Calculated properties

## C14 TiCr$_2$ [P6$_3$/mmc], biaxially strained by -1% in the (0001) plane
MS1 results
DOS within ~0.4 eV of E$_F$: 0.727 states/eV per atom
strain energy: 2.896 meV per atom
mean in-plane stress σ$_∥$ (positive = tensile): -3.207 GPa

## trigonal InAl$_5$N$_5$Sb [P3m1]
r²SCAN+rVV10 results
mean atomic volume: 13.4 Å3/atom

## monoclinic ordered Pd$_4$Te$_{0.5}$Se$_{0.5}$ [C2], biaxially strained by +2% in the (001) plane
PET-MAD-S 1.6 (machine-learned potential) results
strain energy: 3.851 meV per atom
mean in-plane stress σ$_∥$ (positive = tensile): 1.714 GPa

## tetragonal MnNiGa$_4$ [P4/mmm]
WC results
calculated energy gap: 0.00 eV

## hexagonal HgScAu [P$\bar{6}$2m]
r²SCAN results
ΔH$_f$: -0.59 eV atom⁻¹

## chalcopyrite AgInSe$_2$
r²SCAN results
mean atomic volume: 28.1 Å3/atom
observed: volume 27.27 Å³/atom (diffraction)

## trigonal RuGe$_4$ [P3$_1$21]
BEEF-vdW results
calculated energy gap: 0.00 eV

## face-centered cubic Ar, at 4 GPa
r²SCAN+D3(BJ) results
remark: doubtful
a: 4.700 Å
average nearest-neighbor distance ⟨d$_{NN}$⟩: 3.323 Å
shortest center-to-vertex distance in the Ar coordination polyhedron: 3.323 Å
longest center-to-vertex distance in the Ar coordination polyhedron: 3.323 Å
ΔV/V: -30.09 %
observed: Ar (fcc, Fm-3m) at ambient pressure: a = 5.31 Å (lower-temperature entry of two)

## tetragonal Ge$_5$C$_3$ [P$\bar{4}$m2]
r²SCAN results
DOS within ~0.2 eV of E$_F$: 0.226 states/eV per atom

## monoclinic C$_5$H$_4$F$_2$OS$_2$ [C2/c], biaxially strained by +1% in the (100) plane
LDA results
calculated E$_g$ (direct): 3.290 eV

## Rh8Ge [I4/mmm], +3% biaxial strain in the (110) plane, other dimensions held
r²SCAN results
average nearest-neighbor distance ⟨d$_{NN}$⟩: 2.695 Å
shortest center-to-vertex distance in the Ge coordination polyhedron: 2.706 Å
longest center-to-vertex distance in the Ge coordination polyhedron: 2.824 Å

## Au [P6/mmm]
SOGGA results
DOS within ~0.2 eV of E$_F$: 0.261 states/eV per atom
average Fermi velocity: 14.65 10⁵ m/s

## delta-TaN [Fm-3m], at 7.5 GPa
r²SCAN results
DOS within ~0.2 eV of E$_F$: 0.389 states/eV per atom
average Fermi velocity: 10.38 10⁵ m/s

## monoclinic Ba$_2$SnTe$_5$ [Cm]
PET-MAD-S 1.6 (machine-learned potential) results
mean atomic volume: 39.4 Å3/atom
observed: Ba2SnTe5 (P21/c): volume 36.63 Å³/atom (293 K, diffraction)

## tetragonal MgCoGa [P4/nmm]
r²SCAN results
remark: without LO-TO splitting
top zone-centre optical mode: 299 cm⁻¹

## hexagonal LiYbCd [P$\bar{6}$m2], [11$\bar{2}$0] axis strained uniaxially by -4.5%
r²SCAN results
a: 4.942 Å
c: 10.89 Å
D$_{calc}$: 6.545 g/cm³
average nearest-neighbor distance ⟨d$_{NN}$⟩: 2.938 Å
shortest center-to-vertex distance in the Yb coordination polyhedron: 3.271 Å
longest center-to-vertex distance in the Yb coordination polyhedron: 3.638 Å

## rhombohedral SiCl$_3$ [R$\bar{3}$]
HSE06+D3 results
mean atomic volume: 31.6 Å3/atom

## trigonal CoPt$_2$Ni$_9$ [P$\bar{3}$m1], biaxially strained by +1% in the (0001) plane
r²SCAN results
DOS within ~0.4 eV of E$_F$: 0.909 states/eV per atom
near-E$_F$ spin polarization: -66.04 %
largest on-site spin moment: 2.018 μB
strain energy: 3.113 meV per atom
mean in-plane stress σ$_∥$ (positive = tensile): 4.228 GPa

## tetragonal CdPb$_4$S$_3$Se$_2$ [I4/mmm]
PET-OMat-S (machine-learned potential) results
mean atomic volume: 27.4 Å3/atom

## orthorhombic ordered Cd$_{0.5}$Hg$_{0.5}$S [Pna2$_1$]
r²SCAN+SOC results
effective mass of electrons: 0.09 mₑ

## orthorhombic MoIr [Pnma]
LDA results
DOS within ~0.4 eV of E$_F$: 0.793 states/eV per atom

## Hf3SnS7Se [P3m1]
HSE06+D3(BJ) results
mean atomic volume: 21.4 Å3/atom

## monoclinic Sc$_2$Fe$_2$CoAl [C2/m], biaxially strained by -2% in the (100) plane
PBEsol results
calculated energy gap: 0.00 eV

## triclinic CdSnGePAs [P1]
PET-MAD-S 1.6 (machine-learned potential) results
mean atomic volume: 24.1 Å3/atom

## monoclinic In$_8$AsP$_3$Sb$_4$ [C2]
r²SCAN results
ΔH$_f$: -0.29 eV atom⁻¹

## Pb5Ge3O8 [I4mm]
PBEsol results
ΔH$_f$: -1.15 eV atom⁻¹

## trigonal SrTlO$_6$I [P312]
r²SCAN-L results
remark: doubtful
hole effective mass (harmonic mean over directions): 5.513 mₑ

## trigonal In$_3$Al$_3$P$_4$As$_2$ [P3m1]
r²SCAN results
ΔH$_f$: -0.50 eV atom⁻¹

## RuAuF6 [R-3m]
PBEsol results
remark: without LO-TO splitting
top zone-centre optical mode: 609 cm⁻¹

## C3H9ClSn [P21/m], at 2 GPa
TM results
remark: doubtful
hole effective mass (harmonic mean over directions): 2.441 mₑ

## tetragonal MnFePdNi$_5$ [P4/mmm]
PBEsol results
DOS within ~0.2 eV of E$_F$: 0.760 states/eV per atom
near-E$_F$ spin polarization: -36.66 %
largest on-site spin moment: 3.249 μB

## hexagonal WO$_3$ [P6/mmm]
HISS results
mean atomic volume: 10.3 Å3/atom
observed: WO3 (P21/c): volume 13.24 Å³/atom (diffraction)